DFT results

Compound; Symmetry; Case; Theory; Remark; Result; experiment
PtS2; -; sheet; hybrid DFT (HSE06); -; ionization potential 7.06 eV; -
PbAl2TiO6; P4/mmm; -; DFT-LDA; -; calculated Eg 0.53 eV; -
MoReS4; P-6m2, No. 187; -; rev-vdW-DF2; -; cell volume per atom 17.7 Å³ per atom; -
barium monoferrite (BaFe2S4); -; biaxial ε∥ = +1.6%, (001) plane; r²SCAN+rVV10; -; total magnetic moment per atom 0.00 μ_B/atom; -
PtS6Se2Sn3; Cm, No. 8; under 2 GPa; HSE06@PBE; -; calculated Eg 1.38 eV; -
CsKCa2As2; Pmmm; -; DFT (PBEsol); -; "D_calc 2.979 g/cc; mean nearest-neighbour (NN) spacing 3.131 Å; a 4.070 Å; lattice parameter b 6.513 Å; unit cell dimension c 8.453 Å; mean distance between the As site and its first-shell neighbors 2.998 Å"; -
Mo2S3Te5W2; Pm, No. 6; uniaxial strain ∥ [100]: +1.5%, transverse dimensions constant; r²SCAN+D3(BJ); -; average electron effective mass 0.64 m_e; -
rhombohedral Sb; R-3m; -; DFT (PBE); -; "a 4.368 Å; D_calc 6.410 g/cc; mean nearest-neighbour (NN) spacing 2.945 Å; min. Sb–1NN distance 2.945 Å; first-shell Sb bond distance (max.) 2.945 Å"; a = 4.307, c = 11.273 Å (rhombohedral, hexagonal axes), density = 6.68 g/cm³ (grey, 293 K)
VMnFe4; P-6m2; -; DFT (PBEsol); doubtful; "a 4.598 Å; unit cell dimension c 7.460 Å; D_calc 8.008 g/cc; mean nearest-neighbour (NN) spacing 2.382 Å"; -
CNTa2W2; P2/m, No. 10; uniaxial [100] strain of +1.5%; MACE-MPA-0 (machine-learned potential); -; "strain-induced change in total energy 2.738 meV per atom; σ_uniaxial (tensile > 0) 4.588 GPa"; -
calcite-type iron borate; -; FM; DFT (r2SCAN); -; maximum local spin moment 4.212 μ_B; FeBO3 (R-3c): ordered moment = 4.7 μB (for Fe, at 77 K)
CdHgSSe; P3m1, No. 156; ε_biax = -3% in the (0001) plane, all other strains zero; DFT (PBEsol); -; minimum optical phonon frequency ω_min at the Γ point (imaginary modes negative) 21.23 cm-1; -
ordered Mg0.25Zn0.75O; P3m1, No. 156; biaxial ε∥ = -3.6%, (0001) plane; rigid-ion Morse (force field); -; cell volume per atom 11.4 Å³ per atom; -
Ca3CdCl12Rb4; Im-3m, No. 229; uniaxial strain ∥ [001]: +1.5%, transverse dimensions constant; PET-MAD-S 1.6 (machine-learned potential); -; "strain-induced change in total energy 1.226 meV per atom; σ_uniaxial (tensile > 0) 0.827 GPa"; -
GePt4V; P-6m2, No. 187; biaxial ε∥ = -1.2%, (0001) plane; DFT (r2SCAN); -; total magnetic moment per atom 0.31 μ_B/atom; -
Mo2NiW; Cmm2, No. 35; uniaxial [100] strain of +1.6%; EAM (force field); doubtful: it relaxed to a cell whose proportions differ from the given one's by over 8%; cell volume per atom 15.0 Å³ per atom; -
Ga4SSe2Te; P3m1, No. 156; -; hybrid DFT (HSE06); -; calculated direct gap Eg,dir 1.357 eV; -
orthorhombic copper germanium selenide; -; biaxial ε∥ = -1.5%, (001) plane; DFT (r2SCAN); -; "a 3.926 Å; lattice parameter b 11.55 Å; unit cell dimension c 5.643 Å; D_calc 5.665 g/cc; mean nearest-neighbour (NN) spacing 2.377 Å; min. Ge–1NN distance 2.365 Å"; "Cu2GeSe3 (Imm2): a = 5.55 Å (on the paper's own axes); unstrained Cu2GeSe3 (Imm2): density = 5.57 g/cm³"
CrMoB4; P-6m2; -; PET-OMat-S (machine-learned potential); -; minimum optical phonon frequency ω_min at the Γ point (imaginary modes negative) 134.9 cm-1; -
Al2NP; P3m1, No. 156; -; SCAN; -; cell volume per atom 14.9 Å³ per atom; -
GeIr3Si2Ti3; P-62m, No. 189; -; MACE-MPA-0 (machine-learned potential); -; formation energy -0.85 eV/atom; -
ordered Cd0.5Zn0.5Te; P3m1, No. 156; -; DFT (PBEsol); without LO-TO splitting; highest optical phonon frequency at Γ 175 cm-1; -
CuS; P42/mmc; -0.8% uniaxial strain along [100]; DFT (PBEsol); -; "density of states within about 0.2 eV of the Fermi energy 0.380 states/eV per atom; mean Fermi velocity ⟨vF⟩ 6.385 10⁵ m/s; strain-induced change in total energy 0.529 meV per atom"; -
Se8VWZr2; -; free-standing 2D crystal, isotropic in-plane strain of +2.4%; DFT (PBE); "not the ground state; doubtful"; total magnetic moment per atom 0.16 μ_B/atom; -
SnGeO4; Cmmm; +2.4% uniaxial strain along [010]; GW (G0W0@PBE); -; calculated Eg 2.53 eV; -
GeO4Ti; P2_1/c, No. 14; uniaxial [100] strain of -1.5%; PET-MAD-S 1.6+D3(BJ) (machine-learned potential); -; cell volume per atom 9.7 Å³ per atom; -
CGeSi6; Cm, No. 8; -; GFN1-xTB (tight binding); -; density of states within about 0.2 eV of the Fermi energy 0.050 states/eV per atom; -
RhNiAs; P4/nmm; -; LAK; -; cell volume per atom 13.7 Å³ per atom; volume = 12.93 Å³/atom (diffraction)
ordered InTe0.5Se0.5; R3m, No. 160; under 8 GPa; r²SCAN+D3(BJ); -; calculated direct gap Eg,dir 0.918 eV; -
Fe2MnNi; P4/mmm; -; DFT (PBEsol); doubtful; total magnetic moment per atom 0.78 μ_B/atom; -
AsCo4Sb3Zr4; P-43m, No. 215; -; PET-OMat-S (machine-learned potential); without LO-TO splitting; highest optical phonon frequency at Γ 258 cm-1; -
RbH; P63/mmc; -; DFT-LDA; -; minimum optical phonon frequency ω_min at the Γ point (imaginary modes negative) 56.24 cm-1; -